DFT results

crystal & space group & case & theory & remark & result & lab value \\
\hline
MgMoRuIr & F-43m & on the lattice of MgTaRuIr & r²SCAN & - & lowest optical phonon frequency at Γ (imaginary shown as negative) 125.7 1/cm & - \\
In$_2$Mg$_2$Ba & I4/mmm & lattice fixed to that of BaMg$_2$Au$_2$ & HSE12s & - & lowest optical phonon frequency at Γ (imaginary shown as negative) 88.46 1/cm & - \\
Al7As5Sb2 & R3m & - & GGA-PBEsol & - & calculated E$_g$^dir 0.605 eV & - \\
Sr2SnTe3Se & Ama2 & - & PBEsol0+SOC & - & calculated E$_g$^dir 2.573 eV & - \\
HgCd$_2$Be$_2$Se$_5$ & R3m & - & HSE06 & - & calculated energy band gap 1.19 eV & - \\
SnCaF$_6$ & P312 & - & GGA-PBEsol & without LO-TO splitting & maximum zone-center phonon frequency (no LO-TO splitting) 575 1/cm & - \\
Pt$_4$Ru$_2$Sc$_3$Zr$_3$ & I4/mmm & - & r2SCAN+D3(BJ)+SOC & doubtful & E$_{mix}$ (ref. Sc$_3$RuPt$_2$ and Zr$_3$RuPt$_2$, both P4/mmm) -8.279 meV atom⁻¹ & - \\
Zr$_4$Nb$_2$B$_3$C & C2 & - & TM & - & calculated energy band gap 0.00 eV & - \\
BeSe & P4/nmm & +0.5% [100] uniaxial strain & rVV10 & without LO-TO splitting & maximum zone-center phonon frequency (no LO-TO splitting) 588 1/cm & BeSe (F-43m): highest zone-centre phonon 501 cm⁻¹ (film, Raman scattering) \\
GaAlPN & I$\bar{4}$m2 & - & HSE06 & - & formation enthalpy 0.12 eV per atom & - \\
T′-CuLa$_2$O$_4$ & - & +2% (110) biaxial strain & GGA-PBEsol & - & lowest optical phonon frequency at Γ (imaginary shown as negative) 109.6 1/cm & - \\
zinc-blende AlN & - & under 4 GPa pressure & r²SCAN & - & lattice parameter a 4.341 Å; ρ 3.329 g/cm^3; nearest-neighbor distance averaged over all atoms 1.880 Å; shortest N–neighbor distance in the first coordination shell 1.880 Å; distance from N to its farthest first-shell neighbor 1.880 Å; ΔV/V -1.803 % & AlN (P63mc) at ambient pressure: density 3.24 g/cm³; AlN (zincblende, F-43m) at ambient pressure: a = 4.38 Å (298 K) \\
La2PtNiN & P4/mmm & - & r²SCAN & - & lowest optical phonon frequency at Γ (imaginary shown as negative) 26.73 1/cm & - \\
VRuO4 & Cmmm & on the lattice of TaRuO4 & r²SCAN & - & nearest-neighbor distance averaged over all atoms 1.993 Å; ⟨d$_{NN}$⟩ (V site, 6-fold coordination) 1.987 Å & - \\
Mg$_4$BaO$_5$ & C2/m & - & rigid-ion Morse (force field) & without LO-TO splitting & maximum zone-center phonon frequency (no LO-TO splitting) 698 1/cm & - \\
In$_2$PdLaSi & Imm2 & - & MACE-MPA-0 (machine-learned potential) & - & atomic volume 22.5 Å^3/atom & - \\